DFT results

Experimentally, Pt3Pb (Pm-3m) has a volume of 16.71 Å³/atom (diffraction). Calculations on L12 Pt3Pb with HSE06 yield a cell volume per atom of 17 Å³/atom.
With SevenNet-l3i5 (machine-learned potential), we obtain for Ir2Ag3 (R-3m) a cell volume per atom of 16 Å³/atom.
With r2SCAN, we obtain for rhombohedral Ba3Mg3SbAs2H3 (R3, No. 146) a cell volume per atom of 24 Å³/atom.
Calculations on monoclinic vanadium molybdenum telluride V2MoTe6 (C2/m, No. 12) (-1.5% uniaxial strain along [010]) with r2SCAN+D3(BJ) yield a cell volume per atom of 25 Å³/atom.
With PBEsol, we obtain for cubic sodium cadmium fluoride Na2CdF6 (Fm-3m, No. 225) a cell volume per atom of 14 Å³/atom.
With rVV10, we obtain for monoclinic CaN2Cl2 (C2/m, No. 12) (+1.6% biaxial strain in the (001) plane) a cell volume per atom of 26 Å³/atom.
Calculations on ZrPd2In (P63/mmc) with optB86b-vdW yield a cell volume per atom of 19 Å³/atom.
In the lab, unstrained ZrSe3 (P21/m) shows a volume of 23.89 Å³/atom (diffraction). Calculations on ZrSe3 (P21/m) (-1% uniaxial strain along [010]) with optPBE-vdW yield a cell volume per atom of 25 Å³/atom.
With PET-OMAD-S (machine-learned potential), we obtain for monoclinic Mg2Sn2PAs3 (C2, No. 5) a cell volume per atom of 27 Å³/atom.
In the lab, PtGe2 (Pnnm) shows a volume of 17.39 Å³/atom (diffraction). With HSE06, we obtain for PtGe2 (Pnnm) a cell volume per atom of 18 Å³/atom.
With LDA, we obtain for orthorhombic Ga2SSe2 (Imm2, No. 44) a cell volume per atom of 23 Å³/atom.
With r2SCAN, we obtain for monoclinic La3P2Se (C2/m, No. 12) a cell volume per atom of 28 Å³/atom.